Simulation summary

FeAs3O9 [Cc]
functional: r2SCAN+U
enthalpy of formation: -1.40 eV per atom

TmTaO4 [P2/c]
functional: r²SCAN
enthalpy of formation: -3.61 eV per atom

Ag2ZnSiTe4 [I-4]
functional: r2SCAN+rVV10
enthalpy of formation: -0.20 eV per atom

Cu3Au-type Ni3In
functional: r²SCAN
enthalpy of formation: -0.04 eV per atom
experiment: Ni3In (P63/mmc): formation enthalpy -47.1 kJ/mol (at 298 K)

Zn2GeSe4 [I-42m]
functional: r2SCAN+rVV10
enthalpy of formation: -0.60 eV per atom

Ni3Ge [P63/mmc]
functional: r²SCAN
enthalpy of formation: -0.21 eV per atom
experiment: Ni3Ge (Pm-3m): formation enthalpy -0.303 eV/atom

intermetallic Mg2IrCu3 [R-3m]
functional: r²SCAN
enthalpy of formation: -0.21 eV per atom

Heusler ThAu2In
functional: r2SCAN+rVV10
enthalpy of formation: -0.69 eV per atom